First-principles data

| Compound | Space group | Case | Functional | Result | experimental value |
|---|---|---|---|---|---|
| KSrCO₃F | P6̄m2 | biaxially strained by -2% in the (0001) plane | DFT-PBEsol | volume per atom 15.4 Å³/atom | unstrained KSrCO3F (P-6m2): volume 16.07 Å³/atom (293 K, diffraction) |
| ScZn2NiB | P4/mmm | - | DFT-r2SCAN | density of electronic states g(E) within roughly 0.2 eV on either side of the Fermi level 0.353 states/eV per atom | - |